DFT results

When Ga$_2$ZnS$_4$ (C2/m) is calculated with rVV10, the volume is 21.0 Å^3/atom.

When BiMg$_2$S (R-3m) is calculated with hybrid DFT (HSE06), the volume is 22.0 Å^3/atom.

We ran PET-MAD-S 1.6 (machine-learned potential) on GeSi$_5$C$_2$ (Pmm2) and found that its lowest ω$_{opt}$(Γ) (< 0 if imaginary) is 110.2 cm⁻¹.

We ran HISS on ScMgGe$_2$ (P4/mmm) and found that its DOS near E$_F$ (about ±0.2 eV) is 0.364 states/eV per atom, its Hill shear modulus is 24.19 GPa, its Young's modulus (Voigt–Reuss–Hill average) is 65.70 GPa, its C$_{11}$ is 92.33 GPa, its C$_{12}$ is 70.29 GPa and its C$_{13}$ is 52.94 GPa.

When Mn2GeTe4 (I-42m) is calculated with DFT (PBEsol), the volume is 29.6 Å^3/atom.

When Zn$_3$SeS$_2$ (Cc) is calculated with DFT (PBEsol), the D$_{calc}$ is 4.647 g cm⁻³, the mean NN distance is 2.337 angstrom, the lattice parameter a is 6.672 angstrom, the unit-cell parameter b is 11.56 angstrom, the c lattice constant is 6.669 angstrom and the cell angle beta (conventional cell) is 109.4 °.

When Ag2CaSiSSe3 (Cm) is calculated with DFT (PBEsol) (remark: without LO-TO splitting), the top zone-centre optical mode is 484 cm⁻¹.

When Fe$_3$V (Pm-3m) is calculated with r2SCAN-L (remark: doubtful), the volume is 11.8 Å^3/atom.

We ran DFT (PBEsol) on Li2MgCdP2 (P-4m2) and found that its lowest ω$_{opt}$(Γ) (< 0 if imaginary) is 109.0 cm⁻¹, its mean κ$_{lat}$ (T = 300 K) is 3.912 W/m·K, its lattice thermal conductivity κ$_⊥$ (normal to c) at 300 K is 4.187 W/m·K, its lattice thermal conductivity parallel to c (300 K) is 3.362 W/m·K and its direction-averaged lattice contribution to the thermal conductivity at 300 K with every element isotopically pure is 3.980 W/m·K.

We ran r2SCAN+rVV10 on Hg$_4$SiGe$_3$Te$_4$ (P3m1) and found that its DOS near E$_F$ (about ±0.4 eV) is 0.228 states/eV per atom, its maximum phonon frequency at Γ (simulation cell) is 227.5 cm⁻¹ and its HgGeTe–HgSiTe mixing energy (P3m1 endmembers as reference) is 0.303 meV atom⁻¹.

We ran DFT (PBEsol) on HfSe (P63/mmc) and found that its DOS near E$_F$ (about ±0.2 eV) is 0.273 states/eV per atom, its Fermi velocity averaged over the Fermi surface is 5.109 10⁵ m/s, its direction-averaged Drude plasma frequency is 3.532 eV, its unscreened plasma energy in the basal plane is 3.488 eV, its Drude ħω_p (c-axis component) is 3.619 eV and its bulk resistivity × MFP, directional mean is 24.92 10⁻¹⁶ Ω m².

We ran DFT (r2SCAN) on Ni$_2$PdPtSi$_2$ (P4mm) (remark: without LO-TO splitting) and found that its top zone-centre optical mode is 445 cm⁻¹.

We ran hybrid DFT (HSE06) on IrNiCu (P3m1) (on the lattice of CoNiCu) and found that its magnetic moment per atom is 0.34 μB per atom.

We ran DFT (r2SCAN) on Lu$_3$LaO$_6$ (R3) and found that its static ε$_r$ is 17.2.

When IrZnNaH$_6$ (F-43m) is calculated with MACE-MPA-0 (machine-learned potential), the formation energy per atom is -0.20 eV atom⁻¹.

We ran hybrid DFT (HSE06) on Hf4AlPb (I422) and found that its formation energy per atom is -0.22 eV atom⁻¹.

We ran SCAN+rVV10 on HfCdN$_2$ (R-3m) (+1.6% equibiaxial strain in (0001)) and found that its total energy per atom referenced to zero strain is 8.384 meV atom⁻¹ and its average in-plane stress (σ$_{xx}$ + σ$_{yy}$)/2 (tensile > 0) is 7.068 GPa.

When massicot (PbO) is calculated with MS-B86bl, the calculated minimum direct band gap is 2.414 eV. Measurements on PbO (P4/nmm) find a smallest direct gap of 2.84 eV (300 K, optical absorption).

When SnSi5 (Imm2) (-4.5% uniaxial strain along [001], other dimensions held) is calculated with GFN1-xTB (tight binding), the total energy per atom referenced to zero strain is 19.20 meV atom⁻¹ and the σ (uniaxial, tension positive) is -5.991 GPa.

When TaGdO$_4$ (P2/c) (-1% equibiaxial strain in (001)) is calculated with r2SCAN0, the maximum atom-resolved spin moment is 6.960 Bohr magnetons, the total energy per atom referenced to zero strain is 2.312 meV atom⁻¹ and the average in-plane stress (σ$_{xx}$ + σ$_{yy}$)/2 (tensile > 0) is -3.022 GPa.

When Li$_2$Cs$_2$SSe (P4mm) is calculated with DFT (PBEsol) (remark: doubtful), the average electron effective mass is 0.61 m₀.

We ran PBEsol+DMFT on C16 FeZr$_2$ and found that its largest local d moment surviving at long times in the paramagnet is 0.213 Bohr magnetons, its largest equal-time local magnetic moment of any d shell is 1.760 Bohr magnetons and its quasiparticle mass renormalisation is 1.161.

We ran DFT (PBEsol) on AgYSe$_2$ (P3m1) and found that its D$_{calc}$ is 5.834 g cm⁻³, its mean NN distance is 2.642 angstrom, its lattice parameter a is 4.168 angstrom, its c lattice constant is 6.710 angstrom and its mean distance between the Se site and its first-shell neighbors is 2.761 angstrom. As measured, AgYSe2 (orthorhombic, AgErSe2 type, P212121) has a density of 5.79 g/cm³ (X-ray density).

We ran MACE-MPA-0 (machine-learned potential) on SnInScSrO$_6$ (R3) and found that its volume is 13.7 Å^3/atom.